TaNbN2 (Imm2, #44), +3% uniaxial strain along [001]; GGA-PBE; mean atomic volume: 11 Å³ per atom
sinoite (disilicon dinitride oxide), -1.2% biaxial strain in the (010) plane; GGA-PBEsol; mean atomic volume: 12 Å³ per atom; vs expt.: unstrained Si2N2O (Cmc21): volume 11.70 Å³/atom (diffraction)
Sn2Hg4Se3Te3 (Cm); GGA-PBEsol; mean atomic volume: 26 Å³ per atom
K3BrI2 (P-3m1, #164); MACE-MPA-0 (machine-learned potential); mean atomic volume: 43 Å³ per atom